Computed values

We ran DFT (PBE) on a neutral Sc-on-Cr antisite in scandium chromite (ScCrO3) (R3c, No. 161) (40-atom cell) and found that its cell spin magnetic moment is 21 Bohr magnetons and its largest local magnetic moment (spin contribution) is 2.782 Bohr magnetons. When ordered W0.5Mo0.5Te2 (Pmn21, No. 31) is calculated with rev-vdW-DF2, the mean atomic volume is 25.9 A^3/atom. We ran DFT (PBE) on a (110) slab of YScN2 (P4/mmm, No. 123) (9.4 Å film) and found that its CBM depth below vacuum is 3.03 eV. We ran DFT (PBEsol) on a (110) slab of B2 PdCu (Pm-3m, No. 221) (14.7 Å film) and found that its surface energy σ is 1.76 J m-2. When a (010) slab of ordered Si0.5Ge0.5O2 (Cmmm, No. 65) (9.3 Å film) is calculated with LAK, the CBM depth below vacuum is 5.41 eV. We ran DFT (r2SCAN) on a (010) slab of HfFeSi (Pnma, No. 62) (5.9 Å film) (remark: doubtful) and found that its average DOS within approximately ±0.2 eV of the Fermi level is 0.870 states/eV per atom. We ran DFT (PBE) on In substituting for Sn (site 3 of 3) in HfSn3S7Se (Pm) (1 in 6) (remark: doubtful: it includes the strain energy of another functional's geometry) and found that its substitutional energy is 0.20 eV. When InW (Pm-3m, No. 221) is calculated with rSCAN (remark: doubtful: it includes the strain energy of another functional's geometry), the alloy formation energy referenced to the Im-3m phases of tungsten and indium is 982.3 meV/atom. When InGaAl2O6 (R3, No. 146) is calculated with MACE-MPA-0 (machine-learned potential), the G_Hill is 98.39 GPa, the modulus of elasticity (Hill average) is 252.1 GPa, the highest phonon frequency at q = 0 for the cell used in the calculation is 671.5 1/cm, the mixing enthalpy with respect to R3c InAlO3 and R3c GaAlO3 is 15.21 meV/atom, the ν_VRH is 0.281 and the longitudinal sound speed in the polycrystalline material is 7.618 km s⁻¹. We ran DFT (LDA) on Hg6MgZnS6Se2 (Cm, No. 8) (remark: doubtful: it includes the strain energy of another functional's geometry) and found that its mixing enthalpy with respect to Pm Hg3ZnS3Se and Pm Hg3MgS3Se is 0.549 meV/atom. When Sn2SSe (P21/m) is calculated with rev-vdW-DF2, the mean atomic volume is 26.1 A^3/atom. We ran PBE+D3(BJ) on Ti2SeS2Te (P3m1, No. 156) and found that its density is 4.866 g/cc, its mean nearest-neighbour distance is 2.502 Å, its unit-cell edge length a is 3.413 Å, its cell parameter along the c axis is 12.39 Å, its mean interatomic distance between selenium and its 3 nearest neighbouring atoms is 2.586 Å and its mean interatomic distance between sulfur and its 3 nearest neighbouring atoms is 2.405 Å. When Hg substituting for Ag (site 1 of 2) in Ag3AsSe4 (I-42m) (1 in 12) is calculated with DFT (r2SCAN), the substitutional energy is 0.21 eV. We ran DFT (PBEsol) on NaLiSi4N6 (Cm) and found that its conduction-band effective mass is 0.47 mₑ. As measured, Ba3Al2Si2 (Immm) has a volume of 29.86 Å³/atom (diffraction). When Ba3Al2Si2 (Immm, No. 71) is calculated with MACE-MPA-0 (machine-learned potential), the mean atomic volume is 31.3 A^3/atom. When MgZn2-type HfAl2 is calculated with r2SCAN+D3(BJ), the formation energy from the elements is -0.53 eV atom⁻¹. We ran optB88-vdW on a neutral Te-site vacancy (site 4 of 6) in a sheet of Bi3SbTe6 (20-atom cell, from the pure elements) (remark: doubtful: it includes the strain energy of another functional's geometry) and found that its E_f is 1.92 eV. When Na2AlGaSi4O12 (C2, No. 5) is calculated with PBEsol+D3(BJ) (remark: doubtful: it includes the strain energy of another functional's geometry), the mixing enthalpy with respect to C2/c NaAlSi2O6 and C2/c NaGaSi2O6 is 0.173 meV/atom. When a (100) slab of ordered KCl0.6Br0.4 (Immm, No. 71) (6.7 Å film) is calculated with DFT (PBE), the VBM depth below vacuum is 5.27 eV. When a neutral C-on-Si antisite (site 1 of 2) in NbSi2C3 (P3m1, No. 156) (24-atom cell, from the pure elements) is calculated with revPBE (remark: doubtful: it includes the strain energy of another functional's geometry), the E_f is 3.15 eV. When the (110) surface of VPtSi (F-43m) (6.1 Å film) is calculated with DFT (PBEsol), the average DOS within approximately ±0.2 eV of the Fermi level is 0.835 states/eV per atom, the spin polarization around the Fermi energy is 4.18 % and the largest local magnetic moment (spin contribution) is 1.244 Bohr magnetons. As measured, PtSi (Pnma) has a formation enthalpy of -120 kJ/mol (298.15 K). We ran SevenNet-l3i5 (machine-learned potential) on MnP-type platinum silicide and found that its formation energy from the elements is -0.68 eV atom⁻¹. When a (100) slab of hafnium germanate (HfGeO4) (I-4m2, No. 119) (5.7 Å film) is calculated with HSE06@PBE, the CBM depth below vacuum is 3.43 eV. We ran PET-MAD-S 1.6 (machine-learned potential) on a (010) slab of ScAl2In3N6 (C2/m, No. 12) (9.4 Å film) and found that its surface energy σ is 2.30 J m-2. When the (10-10) surface of wurtzite GaSb (P63mc) (11.4 Å film) is calculated with DFT (PBEsol) (remark: doubtful: it includes the strain energy of another functional's geometry), the surface energy σ is 0.48 J m-2. When the (100) surface of alpha-TiO (C2/m) (7.9 Å film) is calculated with DFT (r2SCAN) (remark: doubtful: it includes the strain energy of another functional's geometry), the surface energy σ is 2.46 J m-2. When a substitutional C impurity at the N site (next to 1 Ge) in cadmium germanium nitride (CdGeN2) (P3m1, No. 156) (25% C) is calculated with DFT (PBEsol), the average DOS within approximately ±0.4 eV of the Fermi level is 0.221 states/eV per atom. Experimentally, Mg0.5Zn0.5O (alloy, P63mc) has a band gap of 4.5 eV (film). We ran TPSS on a neutral Li interstitial defect in ordered Mg0.5Zn0.5O (R3m, No. 160) (under +3% of biaxial strain in the (0001) plane ({111} on the underlying cubic axes), 28-atom cell) and found that its theoretical widest band gap in the vicinity of the Fermi level is 1.588 eV and its theoretical HOMO-LUMO gap is 0.000 eV. We ran vdW-DF-C09 on an isolated sheet of WV2MoO10 (P-4, No. 81) (1 layer) (remark: doubtful: it includes the strain energy of another functional's geometry) and found that its formation energy from the elements is -2.18 eV atom⁻¹. We ran DFT (PBEsol) on Cs2TeBr5Cl (I4mm, No. 107) and found that its one-third of the trace of the high-frequency dielectric tensor is 4.070 and its long-wavelength index of refraction (isotropic average) is 2.017. We ran MACE-MPA-0+D3(BJ) (machine-learned potential) on a sheet of In2SeS (R3m) (2 layers) and found that its cleavage energy E_cl is 0.26 J m-2. We ran MACE-MPA-0 (machine-learned potential) on elpasolite cesium silver indium chloride and found that its formation energy from the elements is -1.51 eV atom⁻¹.